First-principles data

MgZn2O3 in Cm, +2% uniaxial strain along [010] by LAK → calculated band gap E_g 2.05 eV [lab value: MgZn2O3 (alloy, P63mc): band gap = 3.99 eV (film, optical transmission)]